Li2CsSb in Fm-3m | GGA-PBEsol | volume per atom 27.1 A^3/atom
PtIrMo in I4mm | OFR2 | volume per atom 14.8 A^3/atom
MgCd2Zn3S6 in Pmm2 | GGA-PBEsol | volume per atom 21.5 A^3/atom
Sn2PbSrO6 in Imm2 | SevenNet-0+D3(BJ) (machine-learned potential) | volume per atom 13.7 A^3/atom
Pd5ScSb in P4/mmm | mBEEF | volume per atom 16.9 A^3/atom
zircon lutetium orthovanadate | PET-OMAD-S+D3(BJ) (machine-learned potential) | volume per atom 12.6 A^3/atom [experiment: volume = 12.80 Å³/atom (298 K, diffraction)]
Cu3O in P-31m, at 12 GPa | AM05 | volume per atom 9.9 A^3/atom
In5N4P in R3m, -2.25% uniaxial strain along [0001] | HSE | volume per atom 17.0 A^3/atom
HfN2O6F2 in P-3m1 | HSE06+D3 | volume per atom 11.9 A^3/atom
Al4InSbAs4 in Imm2, under biaxial strain of +0.5% in the (001) plane | TM | volume per atom 24.9 A^3/atom
Ag3Pt in C2/m | HSE | volume per atom 16.8 A^3/atom
zinc-blende mercury telluride, +1% [111] uniaxial strain | r²SCAN | volume per atom 35.7 A^3/atom [experiment: unstrained HgTe (F-43m): volume = 34.01 Å³/atom (diffraction)]
Sr2Au4ZnAgAl4 in C2/m | WC | volume per atom 20.7 A^3/atom
Ba2Ga3Si in P6/mmm | r²SCAN | volume per atom 27.8 A^3/atom
CoCuSn4 in P4/mmm | r²SCAN | volume per atom 20.6 A^3/atom
Rh2PdSn in I4/mmm | r2SCAN+D3(BJ) | volume per atom 15.2 A^3/atom
Ba2N2H in C2/c, under biaxial strain of +2% in the (001) plane | r2SCAN+SOC | volume per atom 21.3 A^3/atom
nickel oxide (NiO) in R-3m, -2.25% [11-20] uniaxial strain | HSE | volume per atom 9.0 A^3/atom [experiment: unstrained NiO (Fm-3m): volume = 9.11 Å³/atom (diffraction)]
rhombohedral KNbO3 in R3m | SevenNet-0+D3(BJ) (machine-learned potential) | volume per atom 13.3 A^3/atom [experiment: KNbO3 (P4mm): volume = 12.98 Å³/atom (diffraction)]
ordered Mg0.25Cd0.75S in P-43m | MS2 | volume per atom 24.6 A^3/atom
Al4CoIr2 in R-3m | MACE-MPA-0 (machine-learned potential) | volume per atom 14.6 A^3/atom
VPd7 in I4/mmm, -1% uniaxial strain along [110] | HSE | volume per atom 14.5 A^3/atom
Na2RbH3 in Immm, -0.75% [001] uniaxial strain | mBEEF | volume per atom 18.8 A^3/atom
Bi2SSe2 in Pnnm | MACE-MPA-0 (machine-learned potential) | volume per atom 31.5 A^3/atom
Bi4Te4SeS in P2/m | rVV10 | volume per atom 33.4 A^3/atom
Ba4H4IBr3 in I4mm | r²SCAN | volume per atom 26.5 A^3/atom
NaAlHfO4 in I-4 | LDA | volume per atom 15.5 A^3/atom
AgCuCa10 in I4/mmm, under biaxial strain of +1.2% in the (110) plane | LDA | volume per atom 33.9 A^3/atom
SnHfSe2Te2 in Pm | optB88-vdW | volume per atom 30.8 A^3/atom
Al2PtRu3Ti2 in I-4m2 | r2SCAN+SOC | volume per atom 14.0 A^3/atom
BiNa2KO4 in I-42m | GGA-PBEsol | volume per atom 17.0 A^3/atom
perovskite lanthanum indate, -0.75% [100] uniaxial strain | r²SCAN | volume per atom 14.0 A^3/atom [experiment: unstrained LaInO3 (Pnma): volume = 13.97 Å³/atom (295 K, diffraction)]